B-Ta2O5 (C2/c, monoclinic), under biaxial strain of +0.75% in the (010) plane
functional: r2SCAN meta-GGA
computed Eg (direct): 3.714 eV
experiment: unstrained Ta2O5 (Amm2): band gap = 4.0 eV (powder, diffuse reflectance)